Q: What does r2SCAN meta-GGA give for neutral v$_{\mathrm{S}}$ (site 1 of 2) in a sheet of ordered GaTe$_{0.25}$Se$_{0.25}$S$_{0.5}$ (32-atom cell) (remark: doubtful)?
A: The IP is 5.73 eV.

Task: estimate the DFT (PBEsol) result for ordered Zr$_{0.5}$Ti$_{0.5}$O$_{2}$ (P2/c).
Answer: unit-cell parameter a 5.475 Å, b 5.490 Å, unit-cell parameter c 5.751 Å, density ρ 4.416 g/cm³, avg. NN distance r$_{NN}$ 1.949 Å and ∠(a, c) of the conventional cell 117.9 °
Experiment gives Zr0.5Ti0.5O2 (orthorhombic, Pbcn) a density of 5.06 g/cm³.

Task: estimate the PBE+D3(BJ) result for a free-standing 2D crystal of ordered Sn$_{0.75}$Ge$_{0.25}$S$_{0.25}$Se$_{1.75}$ (Pm) (2 layers).
Answer: m$_{h}$* (harmonic average over directions) 0.320 mₑ

Task: estimate the r2SCAN meta-GGA result for Sc3AlInN5 (Imm2).
Answer: calculated VBM–CBM gap 1.49 eV

Q: What does HSE06@PBE give for a sheet of PbGeO2 (Pc) (1 layer)?
A: The electron affinity is 2.06 eV.

Q: What does DFT (PBEsol) give for CdPb$_{3}$S$_{4}$(11$\bar{2}$0) (R$\bar{3}$m) (10.2 Å film)?
A: The avg. NN distance r$_{NN}$ is 2.658 Å, the distance between the top and bottom atomic planes of the slab is 8.495 Å and the minimum interatomic distance is 2.429 Å.

Q: What does rev-vdW-DF2 give for a free-standing 2D crystal of orthorhombic GeS (3 layers)?
A: The cleavage energy E$_{cl}$ is 0.52 J m-2.

Q: What does DFT (PBE) give for Si2P2O (Cmc21)?
A: The m$_{h}$* (harmonic average over directions) is 0.868 mₑ, the Hill shear modulus is 36.55 GPa and the aggregate Young's modulus Y (VRH) is 83.06 GPa.

Task: estimate the LDA+SOC result for a free-standing 2D crystal of Bi$_{2}$GeTe$_{4}$ (R3m) (2 layers) (remark: doubtful).
Answer: workfunction 5.39 eV

Q: What does DFT (PBE) give for As$_{\mathrm{Ge}}$ (next to 1 Ge and 3 Si) in ordered Ge$_{0.25}$Si$_{0.75}$ (P3m1) (1 in 9)?
A: The unit-cell parameter a is 3.900 Å, the unit-cell parameter c is 19.41 Å, the mean dopant-site bond length (CN = 4) is 2.474 Å and the change in average atomic volume is 0.164 %.

Task: estimate the DFT (PBE) result for the (11-20) surface of ferroelectric LiNbO3 (R3c) (5.2 Å film).
Answer: avg. NN distance r$_{NN}$ 1.859 Å, distance between the top and bottom atomic planes of the slab 4.840 Å and minimum interatomic distance 1.791 Å

Q: What does r2SCAN meta-GGA give for MoN(10$\bar{1}$0) (P6$_{3}$/mmc) (9.9 Å film)?
A: The mean density of states in a window of roughly ±0.2 eV centred on E$_{F}$ is 0.492 states/eV per atom.

Task: estimate the EAM (force field) result for Ag$_{3}$Pd(100) (I4/mmm) (4.1 Å film).
Answer: specific surface energy 1.12 J m-2

Q: What does DFT (PBEsol) give for AlGaNP(11$\bar{2}$0) (R3m) (8.6 Å film)?
A: The avg. NN distance r$_{NN}$ is 1.938 Å, the distance between the top and bottom atomic planes of the slab is 7.693 Å and the minimum interatomic distance is 1.722 Å.

Task: estimate the DFT (PBE) result for rhombohedral Sb.
Answer: mean atomic volume 32.5 Å³ per atom
In experiments on it, the volume is 29.96 Å³/atom (4 K, diffraction).

Task: estimate the DFT (PBEsol) result for ordered Al$_{0.75}$Ga$_{0.25}$P$_{0.25}$As$_{0.75}$ (Pm).
Answer: average distance d$_{avg}$ from Al to the 4 nearest atoms 2.434 Å

Task: estimate the rev-vdW-DF2 result for PdSSe (Pca2$_{1}$).
Answer: K$_{0}$ 46 GPa

Q: What does DFT (PBEsol) give for a neutral Nb vacancy (next to 2 C and 4 N) in TiNb4CN4 (C2/m) (30-atom cell, from the pure elements)?
A: The defect formation energy is 2.00 eV.

Task: estimate the MACE-MPA-0 (machine-learned potential) result for AlO$_{4}$P(001) (P2$_{1}$) (4.5 Å film).
Answer: specific surface energy 0.46 J m-2

Task: estimate the r2SCAN meta-GGA result for Ge$_{3}$Si$_{2}$Sn (P3m1).
Answer: mean density of states in a window of roughly ±0.4 eV centred on E$_{F}$ 0.053 states/eV per atom

Q: What does HSE06@PBE give for B$_{\mathrm{Be}}$ in SiS2-type BeBr$_{2}$ (25% B) (remark: doubtful: the cells may differ in a second way, such as a distortion that only some of them made, so their differences needn't come from the stated change)?
A: The calculated maximum gap around the Fermi energy is 2.623 eV and the calculated energy gap between occupied and unoccupied states is 1.411 eV.

Task: estimate the DFT (PBE) result for Zn$_{\mathrm{Mn}}$ in MnTe (P$\bar{3}$m1) (under -3% of biaxial strain in the (0001) plane, 1 in 18).
Answer: unit-cell parameter a 3.964 Å, unit-cell parameter c 6.652 Å, mean dopant-site bond length (CN = 6) 2.839 Å and change in average atomic volume 0.325 %

Task: estimate the r2SCAN meta-GGA result for a free-standing 2D crystal of PTe$_{2}$Ti$_{2}$.
Answer: unit-cell parameter a 3.649 Å and height difference Δz between the highest and lowest atoms 6.276 Å

Q: What does DFT-LDA give for Ga$_{\mathrm{Si}}$ (site 3 of 6) in ordered Ge$_{0.4}$Si$_{0.6}$ (Cm) (1 in 18)?
A: The calculated maximum gap around the Fermi energy is 0.391 eV and the calculated energy gap between occupied and unoccupied states is 0.000 eV.

Task: estimate the DFT-LDA result for a (100) film of TaW (about 8 Å thick, with Ti for the outermost Ta).
Answer: workfunction 3.19 eV

Q: What does PBE+D3(BJ) give for AgAl (P4/mmm)?
A: The mean density of states in a window of roughly ±0.4 eV centred on E$_{F}$ is 0.350 states/eV per atom.

Task: estimate the DFT (PBEsol) result for ordered Mg$_{0.2}$Cd$_{0.8}$Se$_{0.4}$Te$_{0.6}$(100) (I$\bar{4}$m2) (6.7 Å film).
Answer: specific surface energy 0.34 J m-2

Task: estimate the r2SCAN+D3(BJ) result for As$_{2}$Ga$_{3}$Sb(100) (I$\bar{4}$m2) (8.2 Å film).
Answer: IP 4.86 eV

Task: estimate the DFT (PBE) result for CuPt-ordered Ga$_{0.5}$Al$_{0.5}$As(11$\bar{2}$0) (4.0 Å film).
Answer: IP 5.33 eV

Q: What does HSE06@PBE give for neutral v$_{\mathrm{Te}}$ (site 2 of 2) in ordered CdSe$_{0.5}$Te$_{0.5}$ (R3m) (32-atom cell) (remark: doubtful)?
A: The calculated energy gap between occupied and unoccupied states is 0.732 eV.

Task: estimate the LAK result for B$_{6}$Nd (Pm$\bar{3}$m).
Answer: spin polarization near the Fermi level 80.81 % and largest single-site spin moment (m$_{max}$) 3.026 μB
Experiment gives it an ordered moment of 1.74 μB (for Nd, roughly).

Q: What does DFT (PBEsol) give for the (100) surface of InGaAs2 (Pmn21) (6.2 Å film)?
A: The avg. NN distance r$_{NN}$ is 2.494 Å, the distance between the top and bottom atomic planes of the slab is 4.801 Å and the minimum interatomic distance is 2.425 Å.